DFT results

According to DFT (PBE), BiAsFeAlO6 [No. 146] has a volume of 12.8 Å³/atom. According to SevenNet-l3i5 (machine-learned potential), α-quartz SiO2 [P3221] has a volume of 13.4 Å³/atom. When it is measured, the volume is 12.55 Å³/atom (diffraction). According to PET-OMat-S (machine-learned potential), TiSc3N4 [No. 221] has a volume of 11.0 Å³/atom. At the rigid-ion Morse (force field) level, wurtzite magnesium oxide [No. 186] shows a volume of 12.1 Å³/atom. Experimentally, MgO (Fm-3m) has a volume of 9.34 Å³/atom (diffraction). According to DFT (PBE), alpha-CsSnI3 [Pm-3m] has a volume of 49.6 Å³/atom. Experimentally, CsSnI3 (Pnma) has a volume of 43.59 Å³/atom (300 K, diffraction). According to MACE-MPA-0 (machine-learned potential), pyrite-type ruthenium diselenide has a volume of 18.2 Å³/atom. In the lab, it shows a volume of 17.41 Å³/atom (diffraction). According to PET-OMat-S (machine-learned potential), Pb2Si4C3Ge3 [No. 8] has a volume of 17.3 Å³/atom. At the DFT (PBEsol) level, HfZr3N4 [Pm-3m] shows a volume of 11.7 Å³/atom.